First-principles data

crystal	symmetry	system	theory	V/N [Å^3/atom]	experiment
V$_{2}$WNb$_{2}$	R$\bar{3}$m	-	r2SCAN	15.6	-
Ga3InN2As2	Pm	-	r2SCAN	17.3	-
InTe	Pm$\bar{3}$m	-	PET-OMAD-S (machine-learned potential)	27.1	InTe (Fm-3m): volume = 29.22 Å³/atom (diffraction)
Ca$_{2}$CdPSb	Cmc2$_{1}$	+0.5% uniaxial strain along [100]	PET-OMat-S+D3(BJ) (machine-learned potential)	25.9	-
MgZn$_{7}$O$_{8}$	Cm	+0.8% biaxial strain in the (100) plane	PET-OMAD-S+D3(BJ) (machine-learned potential)	11.7	-
Al$_{2}$B$_{4}$As$_{3}$PSb$_{2}$	Cm	-	r2SCAN	17.9	-
Mg2ZrTiO6	R3	+1% biaxial strain in the (11-20) plane	PBEsol	10.9	-
MgScInAl	Pmmm	-	SCAN+rVV10	19.9	-
low-temperature orthorhombic La$_{2}$NiO$_{4}$	-	at 10 GPa	PBEsol	12.2	La2NiO4 (Cmce) at ambient pressure: volume = 13.46 Å³/atom (diffraction)
AgRbK$_{2}$Cl$_{4}$	P2/m	-	r2SCAN	29.9	-
NbNi$_{3}$	P6$_{3}$/mmc	-	r2SCAN	12.0	NbNi3 (Pmmn): volume = 12.32 Å³/atom (diffraction)
Cd$_{4}$Pb$_{3}$S$_{6}$Se	R3m	-	PBEsol	28.8	-
Gd$_{3}$AlP$_{3}$	Cmce	-	PBE+U	22.3	-
SrHOBr	P6$_{3}$mc	-	SevenNet-0 (machine-learned potential)	21.0	-
Pt5Se9Te	Cm	-2.4% uniaxial strain along [001]	rev-vdW-DF2	20.9	-
Co6NiTa2Ti2	P3m1	-	PBEsol	12.5	-
CsInBiH	P3m1	-1% biaxial strain in the (0001) plane	MACE-MPA-0 (machine-learned potential)	33.7	-
C$_{6}$H$_{7}$NO$_{3}$	P2$_{1}$/m	-	MACE-MPA-0+D3(BJ) (machine-learned potential)	10.0	volume = 9.54 Å³/atom (200 K, diffraction)
Al2In2SbTe3	Imm2	-	PBEsol	26.4	-
Cu	-	-	GFN1-xTB (tight binding)	14.0	volume = 11.50 Å³/atom (diffraction)
C$_{18}$H$_{8}$N$_{4}$O$_{2}$	C2/m	at 2 GPa	r2SCAN+D3(BJ)	8.8	C18H8N4O2 (C2/m) at ambient pressure: volume = 10.04 Å³/atom (296 K, diffraction)
Mg$_{2}$TiSiN$_{4}$	Pmn2$_{1}$	-	r2SCAN	11.5	-
hexagonal Y$_{2}$O$_{3}$	P$\bar{3}$m1	-3% uniaxial strain along [11-20]	HSE06	13.4	unstrained Y2O3 (Ia-3): volume = 14.81 Å³/atom (diffraction)
CuAl$_{8}$	I4/mmm	-1% biaxial strain in the (001) plane	r2SCAN	15.1	-
Ni$_{4}$In$_{3}$Sn$_{3}$	P2/c	-	r2SCAN	17.9	-
Pb3STeSe	C2/m	+1.2% biaxial strain in the (100) plane	r2SCANh	30.4	-
In$_{2}$S$_{3}$	Cc	-4.5% uniaxial strain along [010]	HSE06	26.6	unstrained In2S3 (R-3c): volume = 21.83 Å³/atom (diffraction)
La$_{2}$ScInO$_{6}$	P2$_{1}$/c	-	PET-OMAD-S (machine-learned potential)	13.8	-
MnFe$_{3}$Pd$_{3}$Ni	Pmm2	+1.6% biaxial strain in the (001) plane	PBEsol	13.1	-
LaY$_{2}$RhPd$_{2}$Al$_{3}$	Amm2	-	r2SCAN	20.4	-
Al$_{2}$TaC$_{2}$	Imm2	-	PBEsol	11.7	-
SeO3	P-421c	-	r2SCAN+D3(BJ)	14.6	volume = 15.32 Å³/atom (diffraction)